First-principles data

At the r2SCAN+D3(BJ) level, Hf₃SSeTe₄ (space group P3m1) (+1.6% biaxial strain in the (0001) plane) shows a strain normal to the (0001) plane of -0.811 %. At the DFT-PBEsol level, B₂Sc₃N₄P (space group I4̄m2) (remark: doubtful: the gap is so narrow that the bands may be crossed or inverted) shows a calculated band gap of 0.1 eV. At the hybrid DFT (HSE06) level, Ta₂FeGaO₈ (space group Cm) shows a magnetic moment of 0.4 μB per atom. According to DFT (r2SCAN), Al₂In₄PSb₅ (space group P3m1) has a calculated band gap of 0.0 eV. At the DFT (r2SCAN) level, Be₃Hg₂Se₃Te₂ (space group Cm) (-1% uniaxial strain along [010]) shows a volume of 24 Å³ per atom. At the HSEsol level, CH₃Br (space group Cmc2₁) shows a calculated smallest direct gap of 6.011 eV. According to DFT-PBEsol, AuIrS₄ (space group P2/m) (remark: doubtful) has a mean electronic relative permittivity of 16.93 and a long-wavelength refractive index (mean over directions) of 4.115. According to DFT (r2SCAN), ordered Mg₀.₅Zn₀.₅Se (space group R3m) (+2.4% biaxial strain in the (10-10) plane) has a volume of 25 Å³ per atom. At the hybrid DFT (HSE06) level, ordered In₀.₅Al₀.₅P₀.₂₅As₀.₇₅ (space group Cmmm) (at 4 GPa) shows a calculated band gap of 0.0 eV. At the r2SCAN+D3(BJ) level, As₈S₉ (space group R3̄m) shows a density of 4.202 g/cm³, a mean distance to the nearest neighbour of 2.514 Å, a lattice constant a of 3.603 Å, a lattice constant c of 93.65 Å and a mean distance from the As site to its first shell of neighbours of 2.562 Å. Experiment gives As8S9 (alacranite, P2/c) a density of 3.43 g/cm³ (calculated from cell, X-ray cell). At the MACE-MPA-0 (machine-learned potential) level, GaInMgTe₄ (space group I4̄) (remark: without LO-TO splitting) shows a highest zone-center phonon of 235 cm⁻¹. According to DFT (r2SCAN), ordered ZnSi₀.₂₅Ge₀.₇₅O₃ (space group Cm) (+1% biaxial strain in the (010) plane) has a volume of 13 Å³ per atom. According to optPBE-vdW, N-niobium(V) oxide (-3.6% biaxial strain in the (001) plane) has a calculated band gap of 2.2 eV. When unstrained Nb2O5 (amorphous) is measured, the band gap is 3.4 eV. At the DFT-PBEsol level, AgNaH₂S₂ (space group Pm) shows a hole mass (harmonic mean over directions) of 0.846 m_e. At the PET-OMat-S (machine-learned potential) level, Co2CuAl4 (space group C2/m) (remark: without LO-TO splitting) shows a highest zone-center phonon of 352 cm⁻¹. According to PET-OMat-S (machine-learned potential), BeTiIrAl (space group F-43m) has a shear modulus (Hill average) of 68.20 GPa, a Young's modulus (Hill average) of 181.3 GPa, an elastic constant C11 of 214.7 GPa, an elastic constant C12 of 158.1 GPa, an elastic constant C44 of 121.2 GPa and a Poisson's ratio (Hill average) of 0.329. At the SOGGA level, MnRhSe₄ (space group C2/m) shows a magnetic moment of 0.4 μB per atom. According to r2SCAN+D4, delafossite CuLaO₂ has a calculated band gap of 2.7 eV. According to AM05, Ga₂CuAg₂ (space group C2/m) has a density of states within about 0.2 eV of the Fermi level of 0.288 states/eV per atom. At the SevenNet-0 (machine-learned potential) level, cubic calcium metasilicate perovskite (space group Pm3̄m) (-0.75% biaxial strain in the (001) plane) shows a volume of 9 Å³ per atom. When unstrained CaSiO3 (P-1) is measured, the volume is 13.36 Å³/atom (diffraction). At the WC level, Cu₂MnSb (space group Fm3̄m) shows a density of states within about 0.2 eV of the Fermi level of 0.446 states/eV per atom, a mean Fermi velocity of 4.538 10⁵ m/s, a spin polarisation near the Fermi level of -33.87 % and a largest spin moment on one atom of 3.667 μB. At the rVV10 level, Si₂HCl₅ (space group P2₁/c) (+3.6% uniaxial strain along [001], other dimensions held) shows a hole mass (harmonic mean over directions) of 2.682 m_e, an energy relative to the unstrained cell of 1.202 meV/atom and a uniaxial stress, positive in tension of 0.387 GPa. At the DFT-PBEsol level, Pb₃CdS₃Se (space group Pmmm) shows a formation energy of -0.5 eV per atom. According to DFT-PBEsol, B4N2PBi (space group Cm) has a volume of 13 Å³ per atom.